FePtZnCu (space group I4̄m2, no. 119) by DFT-PBEsol → volume 12.9 A^3/atom
ordered K₂CuAs₀.₅Sb₀.₅ (space group Amm2, no. 38), under uniaxial strain of -2% in the [100] direction by DFT (r2SCAN) → volume 30.0 A^3/atom
HgIn₄P₄Te (space group R3m, no. 160) by MS0 → volume 27.4 A^3/atom
ordered Hf₀.₅Zr₀.₅IrCoPb (space group P4̄m2, no. 115) by hybrid DFT (HSE06) (remark: doubtful: it relaxed to a cell whose proportions differ from the given one's by over 8%) → volume 17.2 A^3/atom
Pb2SSe (space group P4mm) by rev-vdW-DF2 → volume 28.0 A^3/atom
CsK₂MnSe₄ (space group I4̄2m, no. 121) by hybrid DFT (HSE06) → volume 37.9 A^3/atom
21R-SiC (space group R3m), -2% uniaxial strain along [1-100] by PET-MAD-S 1.6 (machine-learned potential) → volume 10.2 A^3/atom; vs observed: unstrained SiC (P3m1): volume = 10.34 Å³/atom (diffraction)
ordered InSb₀.₅As₀.₅ (space group P6̄m2, no. 187) by DFT (r2SCAN) → volume 25.9 A^3/atom